ordered Hf$_{0.5}$Zr$_{0.5}$SnSe$_4$ in P$\bar{1}$, No. 2 was studied in vdW-DF-cx, where its D(E) averaged from about 0.4 eV below to about 0.4 eV above E$_F$ equals 0.299 states/eV per atom.

Al$_6$Cu$_2$Pt$_3$Rh in I4mm, No. 107 (+2% biaxial strain in the (001) plane) was studied in r²SCAN+D3(BJ), where its D(E) averaged from about 0.4 eV below to about 0.4 eV above E$_F$ equals 0.336 states/eV per atom and its average in-plane stress (σ$_{xx}$ + σ$_{yy}$)/2 (tensile > 0) equals 4.148 GPa.

Within r2SCAN, Ce$_2$CuO$_4$ in Cmce, No. 64 is found to have a D(E) averaged from about 0.4 eV below to about 0.4 eV above E$_F$ of 0.467 states/eV per atom, a spin polarization near the Fermi level of 80.48 % and a maximum local spin moment of 0.743 Bohr magnetons.

Within PBEsol, AgPd$_8$ in I4/mmm, No. 139 is found to have a D(E) averaged from about 0.4 eV below to about 0.4 eV above E$_F$ of 1.620 states/eV per atom, a VRH shear modulus G of 56.88 GPa, a Hill Young's modulus E$_H$ of 155.4 GPa, an elastic constant C$_{11}$ of 288.9 GPa, an elastic constant C$_{12}$ of 117.7 GPa and an elastic constant C$_{13}$ of 172.0 GPa.

SSe$_2$Sn$_2$ in Pm, No. 6 was studied in r²SCAN+rVV10, where its D(E) averaged from about 0.4 eV below to about 0.4 eV above E$_F$ equals 0.359 states/eV per atom, its ω$_{max}$(Γ) of the simulation cell equals 259.0 1/cm and its mixing energy relative to Sn$_2$Se$_3$ and Sn$_2$S$_3$ in the R$\bar{3}$m structure equals 4.702 meV/atom.

Within PBEsol, Ba4Pd2CuAuP4 in Imm2 is found to have a D(E) averaged from about 0.4 eV below to about 0.4 eV above E$_F$ of 0.327 states/eV per atom, a VRH shear modulus G of 36.35 GPa, a Hill Young's modulus E$_H$ of 93.35 GPa, an ω$_{max}$(Γ) of the simulation cell of 290.6 1/cm, a mixing energy relative to Ba$_2$PdCuP$_2$ and Ba$_2$PdAuP$_2$ in the P$\bar{6}$m2 structure of -1.763 meV/atom and a Poisson's ratio ν$_H$ in the Hill approximation of 0.284.

Within PBEsol, ordered W$_{0.4}$Mo$_{0.6}$ in Fmmm, No. 69 (remark: doubtful: it relaxed to a cell whose proportions differ from the given one's by over 8%) is found to have a D(E) averaged from about 0.4 eV below to about 0.4 eV above E$_F$ of 0.566 states/eV per atom.

Pt$_5$Sn in C2/m, No. 12 was studied in PBEsol, where its D(E) averaged from about 0.4 eV below to about 0.4 eV above E$_F$ equals 0.783 states/eV per atom and its ω$_{max}$(Γ) of the simulation cell equals 189.3 1/cm.

Within vdW-DF2, AlBa$_4$Ga$_4$Si$_3$ in I$\bar{4}$2m, No. 121 is found to have a D(E) averaged from about 0.4 eV below to about 0.4 eV above E$_F$ of 0.454 states/eV per atom.

B$_4$LuY$_3$ in Cm, No. 8 was studied in PBEsol, where its D(E) averaged from about 0.4 eV below to about 0.4 eV above E$_F$ equals 0.637 states/eV per atom.

Co$_3$Ni in P$\bar{6}$m2, No. 187 was studied in SOGGA11, where its D(E) averaged from about 0.4 eV below to about 0.4 eV above E$_F$ equals 1.210 states/eV per atom, its spin polarization near the Fermi level equals -61.71 % and its maximum local spin moment equals 1.651 Bohr magnetons.

CaCdCu$_4$O$_6$ in Pmm2, No. 25 (+3% biaxial strain in the (100) plane, other dimensions held) was studied in PBEsol, where its D(E) averaged from about 0.4 eV below to about 0.4 eV above E$_F$ equals 0.303 states/eV per atom and its average in-plane stress (σ$_{xx}$ + σ$_{yy}$)/2 (tensile > 0) equals 4.143 GPa.

FeOSe$_2$Y in C2/m, No. 12 was studied in HSE06 (remark: doubtful: the cell isn't fully relaxed), where its D(E) averaged from about 0.4 eV below to about 0.4 eV above E$_F$ equals 0.152 states/eV per atom, its spin polarization near the Fermi level equals 68.84 % and its maximum local spin moment equals 3.380 Bohr magnetons.

CoPd$_4$Ru$_3$Si$_4$ in I$\bar{4}$2m, No. 121 was studied in PBEsol, where its D(E) averaged from about 0.4 eV below to about 0.4 eV above E$_F$ equals 0.901 states/eV per atom, its spin polarization near the Fermi level equals -7.08 %, its VRH shear modulus G equals 39.28 GPa, its Hill Young's modulus E$_H$ equals 110.7 GPa, its ω$_{max}$(Γ) of the simulation cell equals 423.6 1/cm and its maximum local spin moment equals 0.358 Bohr magnetons.

Cu$_2$Hg$_2$La in Fmmm, No. 69 was studied in AM05, where its D(E) averaged from about 0.4 eV below to about 0.4 eV above E$_F$ equals 0.611 states/eV per atom.

Ga$_3$GeMg$_6$Si$_2$ in C2, No. 5 was studied in r²SCAN+SOC, where its D(E) averaged from about 0.4 eV below to about 0.4 eV above E$_F$ equals 0.179 states/eV per atom.

BaSrN2Cl in P-1 was studied in HSE06 (remark: doubtful: a missing or small moment may come from starting with too little spin, or none), where its D(E) averaged from about 0.4 eV below to about 0.4 eV above E$_F$ equals 0.150 states/eV per atom.

Within MS-B86bl, Hf$_2$Pt$_9$Ti in P$\bar{3}$m1, No. 164 (-2.25% biaxial strain in the (0001) plane) is found to have a D(E) averaged from about 0.4 eV below to about 0.4 eV above E$_F$ of 0.367 states/eV per atom, an E(ε) − E(0) of 27.28 meV/atom and an average in-plane stress (σ$_{xx}$ + σ$_{yy}$)/2 (tensile > 0) of -13.30 GPa.

Sn3WS6Se2 in P3m1 was studied in optB86b-vdW, where its D(E) averaged from about 0.4 eV below to about 0.4 eV above E$_F$ equals 0.193 states/eV per atom.

Within r²SCAN+D3(BJ), pyrochlore Lu2V2O7 in Fd-3m (+2.4% uniaxial strain along [110]) is found to have a D(E) averaged from about 0.4 eV below to about 0.4 eV above E$_F$ of 0.208 states/eV per atom, a spin polarization near the Fermi level of 99.96 %, a maximum local spin moment of 0.885 Bohr magnetons, an E(ε) − E(0) of 4.542 meV/atom and a uniaxial normal stress (compression negative) of 5.471 GPa. When unstrained Lu2V2O7 (Fd-3m) is measured, the ordered moment is 0.97 μB (powder, for V, 5 K, SQUID saturation moment per V).

O$_3$RuSb in R3c, No. 161 was studied in r2SCAN, where its D(E) averaged from about 0.4 eV below to about 0.4 eV above E$_F$ equals 0.517 states/eV per atom, its VRH shear modulus G equals 41.94 GPa, its Hill Young's modulus E$_H$ equals 107.4 GPa, its elastic constant C$_{11}$ equals 226.4 GPa, its elastic constant C$_{12}$ equals 171.4 GPa and its elastic constant C$_{13}$ equals 56.31 GPa.

Within PBEsol+D3(BJ), Cu$_2$O$_3$S$_3$Si$_2$ in Pmm2, No. 25 is found to have a D(E) averaged from about 0.4 eV below to about 0.4 eV above E$_F$ of 0.368 states/eV per atom and a maximum local spin moment of 0.000 Bohr magnetons.

Within r2SCAN, ordered TaAl$_{0.25}$Ga$_{0.75}$B in Cm, No. 8 is found to have a D(E) averaged from about 0.4 eV below to about 0.4 eV above E$_F$ of 0.318 states/eV per atom, an ω$_{max}$(Γ) of the simulation cell of 850.1 1/cm and a mixing energy relative to TaAlB and TaGaB in the Cmcm structure of -0.974 meV/atom.

Within PBEsol, C$_2$VW in P31m, No. 157 is found to have a D(E) averaged from about 0.4 eV below to about 0.4 eV above E$_F$ of 0.372 states/eV per atom, a VRH shear modulus G of 134.0 GPa, a Hill Young's modulus E$_H$ of 349.9 GPa, an elastic constant C$_{11}$ of 459.2 GPa, an elastic constant C$_{12}$ of 222.3 GPa and an elastic constant C$_{13}$ of 182.6 GPa.